DFT results

CoZnTe2 [P-4m2], +3% biaxial strain in the (001) plane / CHGNet 0.3.0+D3(BJ) (machine-learned potential) / mean atomic volume: 24.6 Å3/atom
Bi2Te3 [R-3m] / PET-OMAD-S+D3(BJ) (machine-learned potential) / mean atomic volume: 31.6 Å3/atom [measured: volume = 33.95 Å³/atom (diffraction)]
cotunnite HfO2 [Pnma], -2% biaxial strain in the (010) plane / MACE-MPA-0+D3(BJ) (machine-learned potential) / mean atomic volume: 9.7 Å3/atom [measured: unstrained HfO2 (P21/c): volume = 11.53 Å³/atom (diffraction)]
lonsdaleite (C) [P63/mmc], -1% biaxial strain in the (0001) plane / SCC-DFTB (tight binding) / mean atomic volume: 5.5 Å3/atom [measured: unstrained C (P63/mmc): volume = 5.66 Å³/atom (diffraction)]